Calculations on Na (Im-3m) (at 2 GPa) with GGA-PBEsol yield a cell volume per atom of 30.3 Å3/atom. Measurements on Na (Im-3m) at ambient pressure find a volume of 37.71 Å³/atom (5 K, diffraction).